Calculated properties

Crystal  Space group  Case  expt.  Theory  Remark  Result
PbCd3SSe3  P3m1  -  -  MS0  -  hole conductivity effective mass (directional harmonic mean) 0.812 m0
SnPt2Se6  C2/m  -  -  r²SCAN+D3(BJ)  -  hole conductivity effective mass (directional harmonic mean) 0.478 m0
ordered Mg$_{0.125}$Zn$_{0.875}$O  Cm, no. 8  +1.6% biaxial (100) strain at constant perpendicular cell length  -  DFT (PBEsol)  -  hole conductivity effective mass (directional harmonic mean) 0.513 m0; strain energy E$_{s}$ 5.310 meV/atom; avg. in-plane stress (+ = tension) 4.657 GPa
cubic tin(IV) oxide  Pa$\bar{3}$, no. 205  sheared by +1.12% between the [110] and [001] axes  -  DFT (r2SCAN)  doubtful  hole conductivity effective mass (directional harmonic mean) 2.189 m0
Rb$_{2}$HCl  P4/mmm, no. 123  -  -  OFR2  -  hole conductivity effective mass (directional harmonic mean) 1.621 m0
CuFeBr$_{2}$I$_{2}$  P1, no. 1  +2% equibiaxial strain in (001)  -  hybrid DFT (HSE06)  -  hole conductivity effective mass (directional harmonic mean) 2.344 m0; largest on-site spin moment 3.931 μ_B; strain energy E$_{s}$ 0.447 meV/atom; avg. in-plane stress (+ = tension) 0.093 GPa
bismuth oxyselenide  I4/mmm, no. 139  -  hole mass 2.41 m_e (single crystal, longitudinal, ARPES)  DFT (r2SCAN)  -  hole conductivity effective mass (directional harmonic mean) 0.514 m0
C$_{4}$H$_{8}$N$_{2}$S$_{2}$  C2/c, no. 15  pressure: 4 GPa  -  r²SCAN+rVV10  -  hole conductivity effective mass (directional harmonic mean) 2.729 m0
Ta2MoO8  Cmm2  at 10 GPa  -  DFT (r2SCAN)  -  hole conductivity effective mass (directional harmonic mean) 2.295 m0
HfAl2F8  C2/m  +1% biaxial strain in the (010) plane  -  DFT (PBEsol)  -  hole conductivity effective mass (directional harmonic mean) 1.851 m0; strain energy E$_{s}$ 0.960 meV/atom; avg. in-plane stress (+ = tension) 1.556 GPa
LiNaTa$_{2}$S$_{6}$  Amm2, no. 38  -  -  DFT (PBEsol)  -  hole conductivity effective mass (directional harmonic mean) 0.972 m0
BeGa$_{2}$Te$_{4}$  I$\bar{4}$, no. 82  -  -  PBEsol+D3(BJ)  -  hole conductivity effective mass (directional harmonic mean) 0.233 m0
Mg$_{7}$Se$_{5}$Te$_{2}$  R3m, no. 160  +2% uniaxial deformation along [11$\bar{2}$0], cell otherwise fixed  -  DFT (PBEsol)  -  hole conductivity effective mass (directional harmonic mean) 0.514 m0; strain energy E$_{s}$ 2.227 meV/atom; uniaxial normal stress (compression negative) 1.296 GPa
beta-Y$_{2}$NCl$_{3}$  -  -1.2% axial strain in the [010] direction  -  DFT (r2SCAN)  -  hole conductivity effective mass (directional harmonic mean) 2.582 m0; strain energy E$_{s}$ 0.995 meV/atom; uniaxial normal stress (compression negative) -1.103 GPa
C$_{10}$H$_{4}$Cl$_{2}$N$_{2}$S  P$\bar{1}$, no. 2  pressure: 1.5 GPa  -  DFT-LDA  doubtful  hole conductivity effective mass (directional harmonic mean) 1.434 m0
C$_{6}$H$_{22}$Br$_{4}$N$_{2}$Sn  P$\bar{1}$, no. 2  pressure: 4 GPa  -  r²SCAN+D3(BJ)  -  hole conductivity effective mass (directional harmonic mean) 2.151 m0
Bi$_{3}$SbS$_{3}$  P2$_{1}$/m, no. 11  +2% equibiaxial strain in (100)  -  DFT (PBEsol)  -  hole conductivity effective mass (directional harmonic mean) 0.141 m0; strain energy E$_{s}$ 4.967 meV/atom; avg. in-plane stress (+ = tension) 1.346 GPa
C$_{20}$H$_{28}$Cl$_{2}$O$_{4}$  P2$_{1}$/c, no. 14  -  -  vdW-DF3-opt2  doubtful  hole conductivity effective mass (directional harmonic mean) 5.219 m0
YSeF  C2/m  -  -  r²SCAN+D3(BJ)  -  hole conductivity effective mass (directional harmonic mean) 0.836 m0; G$_{VRH}$ 23.22 GPa; Hill Young's modulus E$_{H}$ 62.56 GPa; VRH Poisson's ratio 0.347
aluminium tetraoxycarbide  Cmc2$_{1}$, no. 36  sheared by +4.5% between the [010] and [100] axes  -  hybrid DFT (HSE06)  doubtful  hole conductivity effective mass (directional harmonic mean) 5.062 m0
stannic sulfide  P2$_{1}$/c, no. 14  -  -  DFT-LDA  doubtful  hole conductivity effective mass (directional harmonic mean) 0.746 m0
MgHg3S2Se2  R3m  -  -  rMGGAC  -  hole conductivity effective mass (directional harmonic mean) 0.302 m0
C$_{28}$H$_{10}$F$_{8}$Se$_{4}$  P2$_{1}$/c, no. 14  constrained to the C$_{28}$H$_{10}$F$_{8}$S$_{4}$ lattice  -  r²SCAN+D3(BJ)+SOC  doubtful  hole conductivity effective mass (directional harmonic mean) 1.679 m0
Bi3SbO2S4  Cm  at 3 GPa  -  DFT (PBEsol)  doubtful  hole conductivity effective mass (directional harmonic mean) 0.866 m0